Calculated properties

TaNb3As2P2 (Cm) by WC -> D(E) averaged from about 0.2 eV below to about 0.2 eV above EF 0.168 states/eV per atom
zinc-blende GaAs (F-43m), uniaxial strain ∥ [110]: +0.8% by GFN1-xTB (tight binding) -> ΔE vs. the undeformed cell 0.340 meV atom⁻¹, uniaxial stress σ (positive in tension) 0.592 GPa
Y2ScGaN4 (P2/m) by DFT (r2SCAN) -> average volume per atom 12.6 Å^3/atom
Pd (Fm-3m) by DFT (PBEsol) -> c44 76.98 GPa, melting point 1774 K, ν (Hill average) 0.381, isotropic aggregate VP 4.761 km/s, aggregate shear-wave velocity VS 2.085 km/s, Debye temperature ΘD from the average sound velocity 287.2 K [expt.: C44 = 71.7 GPa (at room temperature, on a single crystal), melting point = 1828 K (99.5% commercial purity), Poisson's ratio = 0.39 (polycrystal, 295 K), longitudinal speed of sound = 4.64 km/s (cubic, 0 K), transverse speed of sound = 1900 m/s (fcc), Debye temperature = 275 K (fcc, calorimetric, approximate)]
SnSSe, atomically thin sheet, using the WSSe cell parameters by revPBE -> D(E) averaged from about 0.2 eV below to about 0.2 eV above EF 0.643 states/eV per atom
TaMoN2 (P3m1) by PET-OMAD-S (machine-learned potential) (remark: without LO-TO splitting) -> highest Γ-point phonon frequency 705 cm^-1
NiAs-type MnSe (P63/mmc), -1% uniaxial strain along [1-100] by DFT (PBE) -> lowest zone-centre optic mode frequency (negative when imaginary) 81.26 cm^-1
GeSi9 (R3m) by DFT (PBEsol) -> hole effective mass mh* harmonically averaged over directions 0.206 m0
Fe2Co4InAl (R-3m), (0001) in-plane biaxial strain of +2.4% by DFT (PBEsol) (remark: doubtful) -> D(E) averaged from about 0.2 eV below to about 0.2 eV above EF 0.297 states/eV per atom, DOS spin polarization near EF 44.94 %
Li2AgSb (Fm-3m) by PET-MAD-S 1.6 (machine-learned potential) -> lowest zone-centre optic mode frequency (negative when imaginary) 33.56 cm^-1
Co3Pd (Imm2), -3% uniaxial strain along [100] by SevenNet-0 (machine-learned potential) -> average volume per atom 12.1 Å^3/atom
B2PSb (R3m) by PET-OMat-S (machine-learned potential) -> ΔEf 0.14 eV/atom